Calculated properties

Formula & Space group & System & Theory & Remark & Result & lab value \\
\hline
γ-C2S & - & - & TASK & - & calculated direct band gap 6.924 eV & - \\
CaPtAs$_2$O$_8$ & C2/m & +1% biaxial strain parallel to (001) & r²SCAN & - & E(ε) − E(0) 1.006 meV per atom; mean in-plane stress (negative in compression) 1.240 GPa & - \\
AgCuCdSiTe$_4$ & I-4 & -1% biaxial strain parallel to (110) & HSE06 & - & min. optical phonon freq. at Γ (imag. as negative) 35.73 cm⁻¹ & - \\
Ti$_2$Si & P4/nmm & - & HSE06 & doubtful: it includes the strain energy of another functional's geometry & formation enthalpy -0.66 eV/atom & - \\
cesium tetrahydroaluminate & F-43m & - & LDA & - & Hill shear modulus 7.29 GPa; modulus of elasticity (Hill average) 18.20 GPa; single-crystal elastic constant C11 31.76 GPa; single-crystal elastic constant C12 2.23 GPa; single-crystal elastic constant C44 4.35 GPa & - \\
rutile stannic oxide & P4$_2$/mnm & +1.2% [001]/[110] shear strain & r²SCAN & - & calculated direct band gap 1.767 eV & unstrained SnO2 (rutile, P42/mnm): band gap 3.7 eV (0 K) \\
BaTi$_2$As$_2$O & P4/mmm & - & HSE06 & - & volume 19.8 Å³ per atom & - \\
NaTaAs$_2$ & I-42d & - & HSE06 & - & volume 29.5 Å³ per atom & - \\
MgPbF6 & Fm-3m & - & LDA & - & volume 15.9 Å³ per atom & MgPbF6 (R-3): volume 13.88 Å³/atom (diffraction) \\
Zr$_2$GaC & P6$_3$/mmc & - & PBEsol & - & min. optical phonon freq. at Γ (imag. as negative) 67.23 cm⁻¹; ρ$_{ab}$ (phonon-limited, 300 K) 18.09 micro-ohm cm; c-axis ρ$_e$-ph at 300 K 102.5 micro-ohm cm; electron-phonon interaction constant lambda 0.334; electron mean free path λ (300 K) 8.087 nm & - \\
CaGeN2 & I-42d & - & PBEsol & without LO-TO splitting & ω$_{max}$(Γ) 760 cm⁻¹ & - \\
wakefieldite (yttrium vanadate) & - & - & vdW-DF-cx & - & min. optical phonon freq. at Γ (imag. as negative) 79.19 cm⁻¹ & - \\
In$_3$SnPb$_2$Sb$_3$ & R3 & - & HSE06 & - & formation enthalpy 0.00 eV/atom & - \\
SrMgAg2In2 & P-3m1 & - & LDA & - & volume 23.1 Å³ per atom & - \\
Hg$_4$ZnSe$_2$Te$_3$ & Imm2 & +3% [001]/[010] shear strain & r²SCAN & - & mean nearest-neighbour (NN) spacing 2.704 Å; minimum first-shell coordination distance d$_{min}$ of Te 2.649 Å; distance from tellurium to the furthest atom in its first coordination sphere 2.837 Å & - \\
Ba$_2$BeN$_2$ & I4/mmm & - & r²SCAN & doubtful & relative permittivity ε$_r$ (electronic contribution, averaged over directions) 5.751; n$_∞$ (orientational average) 2.398 & - \\
Pt$_2$MgGa & P4/mmm & - & AM05 & - & electronic density of states near the Fermi level (within about 0.2 eV) 0.293 states/eV per atom & - \\
Fe$_6$Ir$_2$RhAu$_3$ & C2/m & - & PET-OMat-S (machine-learned potential) & - & polycrystalline transverse sound velocity 2.321 km s⁻¹; elastic Debye temperature θ$_D$ 319.0 K & - \\
Cs2PuCl6 & P-3m1 & - & SCAN+rVV10 & - & maximum site-projected spin moment 4.245 μB & - \\
RbNaLi2Te2 & P4mm & - & PBEsol & without LO-TO splitting & ω$_{max}$(Γ) 349 cm⁻¹ & - \\
Ba$_2$ZrTiSe$_6$ & Fm-3m & - & r²SCAN & - & volume 27.4 Å³ per atom & - \\
B$_5$P$_2$AsSb$_2$ & R3m & - & PET-MAD-S 1.6 (machine-learned potential) & - & volume 14.6 Å³ per atom & - \\
InGa$_3$Al$_2$Sb$_6$ & Pmm2 & - & PET-OMAD-S+D3(BJ) (machine-learned potential) & - & elastic Debye temperature θ$_D$ 237.1 K & - \\
ordered Hf$_{0.5}$Zr$_{0.5}$N & P4/mmm & - & PET-OMat-S (machine-learned potential) & - & Hill shear modulus 131.7 GPa; modulus of elasticity (Hill average) 335.4 GPa; total-energy difference E − E_P63/mmc 24.93 meV per atom; Poisson's ratio (Hill) 0.274; isotropic aggregate V$_P$ 6.374 km s⁻¹; polycrystalline transverse sound velocity 3.559 km s⁻¹ & - \\
In$_3$Ga$_2$P$_4$Sb & R3m & ε$_{biax}$ = +1.6% in the (0001) plane, all other strains zero & N12 & - & min. optical phonon freq. at Γ (imag. as negative) 27.29 cm⁻¹ & - \\
WCu$_4$ & C2/m & - & PBEsol & - & volume 12.6 Å³ per atom & - \\
SrAlGa$_4$ & P6/mmm & - & HSE06 & without LO-TO splitting & ω$_{max}$(Γ) 195 cm⁻¹ & - \\
Ti$_2$TaIn & P4/mmm & - & PET-OMat-S (machine-learned potential) & - & Hill shear modulus 51.38 GPa; modulus of elasticity (Hill average) 133.7 GPa; single-crystal elastic constant C11 148.4 GPa; single-crystal elastic constant C12 111.6 GPa; single-crystal elastic constant C13 88.60 GPa; single-crystal elastic constant C33 137.8 GPa & - \\
InGa$_4$Sb$_2$P$_3$ & Cm & - & r²SCAN+D3(BJ)-ATM & doubtful & conduction-band effective mass 0.09 m_0 & - \\
FeSi & Pm-3m & -1% biaxial strain in the (111) plane & r²SCAN & - & calculated band gap 0.00 eV & unstrained FeSi (P213): band gap 0.04 eV (approximate value, correlation-induced gap) \\
In$_2$Ga$_3$P$_3$As$_2$ & R3m & ε$_{biax}$ = +1.5% in the (11-20) plane, all other strains zero & PBEsol & without LO-TO splitting & ω$_{max}$(Γ) 346 cm⁻¹ & - \\
PdCuS$_2$ & Pmna & - & r²SCAN & - & electron-phonon resistivity at 300 K 31.2 micro-ohm cm & - \\